DFT results

HSE03+SOC run on Zr₂GeN in P6₃/mmc finished: density of electronic states g(E) within roughly 0.2 eV on either side of the Fermi level = 0.351 states/eV per atom
SCAN run on LiVOsSn in F4̄3m finished: volume = 14 Å3/atom
PBEsol run on RuRh in P6̄m2 finished: density of electronic states g(E) within roughly 0.2 eV on either side of the Fermi level = 1.073 states/eV per atom, mean Fermi velocity ⟨vF⟩ = 4.659 10⁵ m/s, direction-averaged Drude plasma frequency = 7.643 eV, Drude plasma frequency for light polarized in the basal plane = 7.881 eV, bare c-axis plasma frequency ωp,c = 7.143 eV, direction-averaged ρλ = 4.835 10⁻¹⁶ Ω m²
LDA run on Al3BP3As in Pmm2 finished: calculated smallest valence-to-conduction band gap at the same k-point = 0.448 eV
r²SCAN+D3(BJ)-ATM run on ordered Ba₀.₅Sr₀.₅O₂ in Pmmn, 2 + 2 superlattice finished: volume = 17 Å3/atom
r2SCAN run on Ruddlesden–Popper Sr₄Ti₃O₁₀, +1% biaxial strain in the (001) plane, other dimensions held finished: lowest optical-branch frequency at the BZ center (negative for an imaginary mode) = -110.8 cm⁻¹, mean high-frequency relative permittivity = 5.093, n_avg (long-wavelength limit, mean over directions) = 2.257, birefringence Δn (ne − no) = -0.034 [expt.: unstrained Sr4Ti3O10 (I4/mmm): electronic permittivity = 4.7 (powder, infrared reflectivity fit)]
HSE06 run on MgZr₆Al in P4/mmm finished: formation energy from the elements = -0.1 eV per atom
LDA run on LaNiO3 in R-3c (remark: doubtful: it includes the strain energy of another functional's geometry) finished: formation energy from the elements = -2.5 eV per atom
PBEsol run on Ba₂ZnGe in R3m finished: volume = 36 Å3/atom
r²SCAN+rVV10 run on IrSiSe in P2₁/c finished: volume = 17 Å3/atom
MS-PBEl run on Zr₂WN in P6₃/mmc finished: density of electronic states g(E) within roughly 0.2 eV on either side of the Fermi level = 0.770 states/eV per atom
HSE06+D3 run on Au₂N₂C₂SO in Pm, +2% biaxial strain in the (001) plane finished: lowest optical-branch frequency at the BZ center (negative for an imaginary mode) = 39.47 cm⁻¹
SCAN+rVV10 run on ZrMoS4 in Pm finished: density of electronic states g(E) within roughly 0.2 eV on either side of the Fermi level = 0.587 states/eV per atom
PBEsol run on MgTi₂Pt₂ in Immm finished: lowest optical-branch frequency at the BZ center (negative for an imaginary mode) = 88.66 cm⁻¹
LDA+SOC run on YCo₄Ga in F4̄3m finished: magnetic moment = 0.6 μ_B/atom [expt.: YCo4Ga (alloy, P6/mmm): saturation moment per atom = 0.7167 μB (4 K, magnetisation to 9 T)]
HSE06 run on CsCuSi₂ in P4₂/mmc finished: calculated electronic band gap = 1.3 eV
HSE06 run on ZnSnPAs in I2₁2₁2₁ finished: formation energy from the elements = -0.3 eV per atom
PBEsol run on Sc₃Te₂Se in P3̄m1, -4.5% uniaxial strain along [0001] finished: density of electronic states g(E) within roughly 0.2 eV on either side of the Fermi level = 0.678 states/eV per atom, energy relative to the unstrained structure = 7.751 meV/atom, uniaxial normal stress (compression negative) = -2.467 GPa
HSE06 run on PtTeO₃ in P2₁/m finished: calculated electronic band gap = 2.4 eV
HSE06 run on In3BP4 in Pmm2 finished: calculated smallest valence-to-conduction band gap at the same k-point = 1.178 eV, hole eff. mass (directional harmonic avg.) = 0.200 m0
r2SCAN run on Li₃UO₄ in I4/mmm finished: volume = 10 Å3/atom
AM05 run on ZnCd3C4N8 in R-3m finished: hole eff. mass (directional harmonic avg.) = 0.741 m0
PBEsol run on ordered AlSb₀.₅As₀.₅ in P4̄m2, 3 + 3 superlattice finished: formation energy from the elements = -0.3 eV per atom
HSE06 run on KLi₂SbS₄ in I4̄2m, +1.5% shear strain between [110] and [001] finished: calculated electronic band gap = 3.3 eV
PBEsol run on CoIrGe₂ in Pmc2₁ (remark: without LO-TO splitting) finished: highest optical phonon frequency at Γ = 295 cm⁻¹
PBEsol run on Zr₅C in R3̄m finished: formation energy from the elements = -0.3 eV per atom
r²SCAN+D3(BJ) run on LaBr2I in R-3m finished: lowest optical-branch frequency at the BZ center (negative for an imaginary mode) = 35.23 cm⁻¹
PBEsol run on ordered Cs₀.₂₅Rb₀.₇₅NaSe₀.₅Te₀.₅ in I4mm finished: formation energy from the elements = -1.0 eV per atom
r2SCAN run on lithium indium telluride in P3m1 finished: electron effective mass m* = 0.36 m0
SevenNet-0+D3(BJ) (machine-learned potential) run on ordered HfS₂Br₁.₅Cl₀.₅ in P1 (remark: without LO-TO splitting) finished: highest optical phonon frequency at Γ = 526 cm⁻¹
PET-MAD-S 1.6 (machine-learned potential) run on LaPdSi in P6₃/mmc finished: formation energy from the elements = -1.0 eV per atom
r2SCAN run on Hf2TaCN2 in I4mm finished: density of electronic states g(E) within roughly 0.2 eV on either side of the Fermi level = 0.262 states/eV per atom, direction-averaged Drude plasma frequency = 6.781 eV, Drude plasma frequency for light polarized in the basal plane = 7.938 eV, bare c-axis plasma frequency ωp,c = 3.456 eV, direction-averaged ρλ = 9.532 10⁻¹⁶ Ω m², in-plane ρλ product = 7.204 10⁻¹⁶ Ω m²